[r2SCAN] Tm6IrPt6Au (space group R-3): ΔEf = -1.28 eV per atom
[vdW-DF-cx] Pt3Hf3Re8Se12S16 (space group P-1): ΔEf = -0.71 eV per atom
[r²SCAN+U] Ca2NbMoO6 (space group P21/c): ΔEf = -3.02 eV per atom
[r²SCAN+D4] RhBi2 (space group P-1): ΔEf = -0.20 eV per atom
[r2SCAN] TeO2 (space group P-421m): ΔEf = -1.05 eV per atom; vs measured: TeO2 (P41212): formation enthalpy -323.3 kJ/mol (298 K, Barin thermochemical tables)
[r²SCAN+rVV10] La5Sn3O (space group P6_3/mcm): ΔEf = -1.42 eV per atom
[r2SCAN] Rh2Zn (space group Immm): ΔEf = -0.18 eV per atom
[r2SCAN] CuBS2 (space group P-4m2): ΔEf = -0.35 eV per atom
[r²SCAN+U] molybdenum sesquioxide (space group P-31c): ΔEf = -1.88 eV per atom
[r2SCAN] Nd2Zn5Ge3 (space group P4mm): ΔEf = -0.49 eV per atom
[r2SCAN] Y2ThSi12O4 (space group R-3m): ΔEf = -1.39 eV per atom
[r2SCAN] VW7 (space group Im-3m): ΔEf = -0.05 eV per atom
[r2SCAN] gallium vanadate (space group Cmcm): ΔEf = -2.33 eV per atom
[r²SCAN+U] MnFeO2 (space group I-42d): ΔEf = -1.66 eV per atom
[r2SCAN] Ca3Mg(CO3)4 (space group P2_1): ΔEf = -2.35 eV per atom
[r²SCAN+rVV10] Lu2O2Se (space group P-3m1): ΔEf = -3.40 eV per atom